crystal & symmetry & system & theory & computed smallest direct gap [eV] & lab value \\
\hline
ordered Si0.5Ge2.5N4 & Pm & under biaxial strain of +2% in the (001) plane & HSE06@PBE & 3.317 & - \\
K4ZnAsP & R3m & +3% uniaxial strain along [11-20], other dimensions held & r²SCAN & 1.198 & - \\
3C-SiC & F-43m & +2% uniaxial strain along [001], other dimensions held & GGA-PBE & 4.480 & unstrained SiC (3C, F-43m): smallest direct gap 6.0 eV (298 K) \\
rhombohedral cadmium metastannate & - & - & PBE0@PBE & 3.468 & band gap 3.07 eV (ilmenite) \\
1T-HfSe2 & P-3m1 & - & GW (G0W0 from PBEsol) & 2.099 & smallest direct gap 2.02 eV (1T, reflectivity) \\
K2SbNbO6 & P4/mmm & under biaxial strain of -2.4% in the (001) plane & HSE06@PBE & 3.422 & - \\
ZrCl4 (zirconium chloride) & P2/c & - & HSE06@PBE & 5.209 & - \\
Ba2SrTi3O9 & P4/mmm & uniaxial [001] strain of +1%, laterally clamped & r²SCAN & 2.364 & - \\
InGa3Al2N6 & Cm & +2% uniaxial strain along [010], other dimensions held & HSE06@PBE & 2.953 & - \\
wurtzite aluminum monophosphide & - & uniaxially strained by +1% along [1-100] & HSE06@PBE & 3.043 & unstrained AlP (F-43m): smallest direct gap 3.6 eV (298 K) \\
BiSbSTe2 & - & free-standing 2D crystal & GGA-PBE & 1.275 & - \\
MgSn3O4 & Cm & pressurized to 5 GPa & GGA-PBEsol & 0.848 & - \\